With PBE, we obtain for TiZrGe2Si2 (C2) a volume of 16.4 Å³/atom.
Calculations on GaBiPAs (Pmm2) with PBEsol yield a volume of 27.1 Å³/atom.
Calculations on Ti2CaBaO6 (I-42m) (biaxial ε∥ = +3.6%, (100) plane) with PET-MAD-S 1.6 (machine-learned potential) yield a volume of 12.7 Å³/atom.
With PET-OMat-S (machine-learned potential), we obtain for Ag4Zr3Ge2 (P-62m) (biaxial ε∥ = -3%, (0001) plane) a volume of 18.5 Å³/atom.
Calculations on Mn3VO6 (Cmmm) with PBE+U yield a volume of 11.1 Å³/atom.
With PBEsol, we obtain for Pb2LiCsBr6 (P4/mmm) a volume of 40.1 Å³/atom.
With PBEsol, we obtain for Li3PS4 (I-42m) a volume of 19.1 Å³/atom.
With PBE, we obtain for ScKSTe (R3m) (ε_[11-20] = +1.5%, uniaxial) a volume of 28.0 Å³/atom.
With PET-MAD-S 1.6 (machine-learned potential), we obtain for B1 yttrium monotelluride a volume of 29.1 Å³/atom. Experiment gives it a volume of 28.30 Å³/atom (diffraction).
With MACE-MPA-0 (machine-learned potential), we obtain for Ru2SrBaO6 (Imm2) (biaxial ε∥ = -1.6%, (001) plane) a volume of 12.8 Å³/atom.
With SevenNet-0 (machine-learned potential), we obtain for CrGaF5 (Immm) (+3% biaxial strain in the (010) plane) a volume of 14.1 Å³/atom.
With r2SCAN, we obtain for PtTa3Si4 (Pm) (biaxial ε∥ = +2%, (001) plane) a volume of 15.4 Å³/atom.
Calculations on V2CsP2 (I4/mmm) with MACE-MPA-0 (machine-learned potential) yield a volume of 22.4 Å³/atom.
With PBEsol, we obtain for orthorhombic NiTiSi (Pnma) a volume of 12.8 Å³/atom. Experiment gives it a volume of 13.19 Å³/atom (diffraction).
Calculations on GaB3N3P (Pmm2) with PBE+D3(BJ) yield a volume of 11.6 Å³/atom.
With SCAN, we obtain for PtSe (P4_2/mmc) a volume of 21.0 Å³/atom.